Task: estimate the DFT (r2SCAN) result for CInTaZr [P-6m2].
Answer: E_form -0.68 eV atom⁻¹

Task: estimate the DFT (PBEsol) result for N2TiZr [C2/m].
Answer: density of states within about 0.4 eV of the Fermi energy 0.392 states/eV per atom

As measured, LiI (Fm-3m) has a band gap of 5.9 eV.
Task: estimate the DFT-LDA result for LiI [Fm-3m].
Answer: calculated band gap 4.26 eV

Q: What does DFT (PBE) give for HfO6Zr2 [P-3m1] (at 4 GPa)?
A: The average electron effective mass is 0.91 m0.

Task: estimate the DFT (r2SCAN) result for TaW3S4Se4 [P3m1] (remark: doubtful).
Answer: density of states within about 0.4 eV of the Fermi energy 0.186 states/eV per atom

Q: What does HSE03 give for a 2D sheet of F12MnSb2 (uniaxial strain of +0.75% in the sheet plane, transverse to the shortest primitive vector)?
A: The net spin moment is 0.33 Bohr magnetons per atom.

Task: estimate the DFT (r2SCAN) result for Ge7Si5Sn2 [Imm2] (Imm2 ordering, 29% unlike pairs).
Answer: mean atomic volume 23.2 A^3/atom

In experiments on AlAs (cubic, F-43m), the band gap is 2.16 eV (indirect).
Task: estimate the DFT (PBEsol) result for SC16 AlAs.
Answer: calculated band gap 0.35 eV

Task: estimate the DFT (PBEsol) result for O4TiZr [I-4m2] (biaxially strained by -3% in the (001) plane).
Answer: out-of-plane strain ε⊥ for the (001) orientation 4.436 %

When ZrSi2 (Cmcm) is measured, the formation enthalpy is -159 kJ/mol (C49, 298 K).
Q: What does r²SCAN+SOC give for ZrSi2 [Cmcm] (remark: doubtful: it includes the strain energy of another functional's geometry)?
A: The E_form is -0.66 eV atom⁻¹.

Task: estimate the DFT (PBEsol) result for Pb3Si5 [Cm].
Answer: density of states within about 0.2 eV of the Fermi energy 0.336 states/eV per atom

Measurements on unstrained B6Gd (Pm-3m) find an ordered moment of 6.9 μB (for Gd, neutron diffraction).
Q: What does DFT (PBE) give for B6Gd [Pm-3m] (with the lattice vectors of LaB6)?
A: The highest spin magnetic moment among all atomic sites is 6.594 Bohr magnetons.